Calculated properties

HSE06+D3 run on Ba3Pd(PF6)8 (Amm2) finished: volume = 15 Å³/atom
r²SCAN run on Lu12AlZr10O42P (Cm) finished: volume = 15 Å³/atom
r²SCAN run on V7BiSr8K8O32 (P1) finished: volume = 16 Å³/atom
r²SCAN run on Sr2CdP2O8 (R-3m) finished: volume = 12 Å³/atom
r2SCAN+rVV10 run on Ta2CSeS (P3m1) finished: volume = 16 Å³/atom
r2SCAN+rVV10 run on trirhenium nonachloride (ReCl3) (R-3m) finished: volume = 25 Å³/atom; vs experiment: volume 26.13 Å³/atom (diffraction)
r2SCANh run on AgPbCu15Zn7Sn8S32 (P1) finished: volume = 20 Å³/atom
r²SCAN run on zirconium indium carbide Zr6In3C4 (P63/mmc), NM calculation finished: volume = 17 Å³/atom
r2SCAN+rVV10 run on Rb3As2Cl9 (P-3m1) finished: volume = 28 Å³/atom
r²SCAN run on Mn-Pd-Cd compound MnPd4Cd3 (P21/m) finished: volume = 16 Å³/atom
r²SCAN run on Ti5Nb3B8C4 (R-3m) finished: volume = 9 Å³/atom
r²SCAN run on tantalum iridium germanide TaIrGe (P-62m) finished: volume = 16 Å³/atom